First-principles data

Compound & Symmetry & Functional & Remark & Result & measured \\
\hline
monoclinic hafnium oxide (HfO$_{2}$) & C2/m & DFT-HSE06 & - & theoretical least direct gap 6.90 eV & HfO2 (monoclinic, P21/c): smallest direct gap = 5.61 eV (powder, 300 K, diffuse reflectance) \\
orthorhombic FeLiO$_{7}$Sb$_{2}$ & Pnna & r2SCAN+U & - & theoretical least direct gap 2.60 eV & - \\
rhombohedral KErTe$_{2}$ (potassium erbium telluride) & R-3m & DFT-HSE06 & 4f levels left out & theoretical least direct gap 3.08 eV; theoretical band gap with spin-orbit coupling 1.64 eV & - \\
beta-thallium indium disulfide & - & r2SCAN+rVV10 & - & theoretical least direct gap 1.77 eV & smallest direct gap = 2.58 eV (layered, 10 K, absorption and reflection spectroscopy) \\